{"formula": "ordered Hf0.25Zr0.75Se2", "sg": "#12", "xc": "r²SCAN", "density [g/cm³]": 5.751, "mean distance to the nearest neighbour [Å]": 2.678, "lattice constant a [Å]": 16.27, "lattice constant b [Å]": 3.859, "lattice constant c [Å]": 12.15, "β of the conventional cell [°]": 124.9}
{"formula": "GeBiInTe4", "case": "freestanding sheet", "xc": "LDA", "remark": "doubtful", "electron affinity [eV]": 5.11}
{"formula": "La2ScAlO6", "sg": "#123", "case": "P = 3 GPa", "xc": "PBEsol", "lattice constant a [Å]": 3.908, "lattice constant c [Å]": 7.686, "density [g/cm³]": 6.306, "mean distance to the nearest neighbour [Å]": 2.058, "shortest distance from Al to its first shell of neighbours [Å]": 1.805, "longest distance from Al to its first shell of neighbours [Å]": 1.954}
{"formula": "Fe6Co", "sg": "C2/m", "case": "-0.5% uniaxial strain along [001]", "xc": "PBE", "density of states within about 0.2 eV of the Fermi level [states/eV per atom]": 0.751, "spin polarisation near the Fermi level [%]": 23.17, "largest spin moment on one atom [μB]": 2.465, "energy relative to the unstrained cell [meV/atom]": 0.235, "uniaxial stress, positive in tension [GPa]": -1.262}
{"formula": "ordered Ta0.5Nb0.5WSe4", "sg": "#25", "xc": "r2SCAN+D3(BJ)", "formation energy [eV per atom]": -0.77}
{"formula": "In2GeSiO7", "sg": "#8", "xc": "MACE-MPA-0+D3(BJ) (machine-learned potential)", "volume [Å³ per atom]": 12.7}
{"formula": "Ta6O13", "sg": "#12", "xc": "PBEsol", "formation energy [eV per atom]": -2.81}
{"formula": "SrB6", "sg": "#221", "case": "uniaxial [110] strain of -2.4%", "xc": "PET-OMAD-S (machine-learned potential)", "energy relative to the unstrained cell [meV/atom]": 4.674, "uniaxial stress, positive in tension [GPa]": -5.835}
{"formula": "In3GaP4", "sg": "P-43m", "case": "-3.6% uniaxial strain along [110]", "xc": "PBE+D3(BJ)", "energy relative to the unstrained cell [meV/atom]": 9.691, "uniaxial stress, positive in tension [GPa]": -3.655}
{"formula": "ordered InSe0.5S0.5", "case": "freestanding sheet", "xc": "PBE+D3(BJ)", "mean in-plane Young's modulus of the sheet [N/m]": 50.31}
{"formula": "Sb2Te3", "sg": "#166", "case": "biaxially strained by +1% in the (0001) plane", "xc": "r2SCAN+D3(BJ)", "volume [Å³ per atom]": 33.0, "expt.": "unstrained Sb2Te3 (R-3m): volume 31.97 Å³/atom (302 K, diffraction)"}
{"formula": "VZr2S3Se3", "sg": "#156", "xc": "PBEsol", "remark": "doubtful: it includes the strain energy of another functional's geometry", "formation energy [eV per atom]": -1.21}
{"formula": "ordered Sn0.0625Ge0.3125Si0.625", "sg": "#1", "xc": "PET-MAD-S 1.6 (machine-learned potential)", "formation energy [eV per atom]": 0.04}
{"formula": "CdHg2S3", "sg": "Imm2", "xc": "Stillinger-Weber (force field)", "remark": "without LO-TO splitting", "highest zone-center phonon [cm⁻¹]": 362}
{"formula": "ordered InGa0.5Al0.5O3", "sg": "#8", "case": "biaxially strained by +1% in the (001) plane", "xc": "SevenNet-0 (machine-learned potential)", "volume [Å³ per atom]": 12.5}
{"formula": "Hf4N3", "sg": "#139", "xc": "PBE", "density of states within about 0.2 eV of the Fermi level [states/eV per atom]": 0.429}
{"formula": "ordered Hf0.5Ti0.5O2", "sg": "#18", "xc": "PBEsol", "calculated band gap [eV]": 2.72, "expt.": "Hf0.5Ti0.5O2 (orthorhombic, Pbcn): optical gap 3.42 eV (nanostructure, nanocrystalline sputtered film, allowed indirect transition, optical transmission)"}
{"formula": "Rb2MnOF4", "sg": "#63", "xc": "PBE+U", "formation energy [eV per atom]": -2.60}
{"formula": "ordered Mg0.2Cd0.8Ag", "sg": "#123", "case": "(110) in-plane biaxial strain of -3%, no out-of-plane cell relaxation", "xc": "r²SCAN", "mean distance to the nearest neighbour [Å]": 2.798, "shortest distance from Cd to its first shell of neighbours [Å]": 2.811, "longest distance from Cd to its first shell of neighbours [Å]": 3.342}
{"formula": "Li3PS2Se2", "sg": "#42", "case": "uniaxial [001] strain of -4.5%", "xc": "rSCAN", "hole mass (harmonic mean over directions) [m_e]": 1.111}
{"formula": "Fe2PtNi", "sg": "#47", "case": "biaxially strained by +2% in the (001) plane", "xc": "EAM (force field)", "energy relative to the unstrained cell [meV/atom]": 7.261, "mean in-plane stress, positive in tension [GPa]": 4.893}
{"formula": "Li2PtH4", "sg": "#139", "xc": "GW (G0W0 from PBE)", "calculated band gap [eV]": 3.25}
{"formula": "ScFe6Ge6", "sg": "#191", "case": "FM state", "xc": "PBE", "magnetic moment [μB per atom]": 0.84}
{"formula": "Mn2Co2N", "sg": "Cmmm", "case": "+3% shear strain between [010] and [100]", "xc": "PBE", "magnetic moment [μB per atom]": 1.36}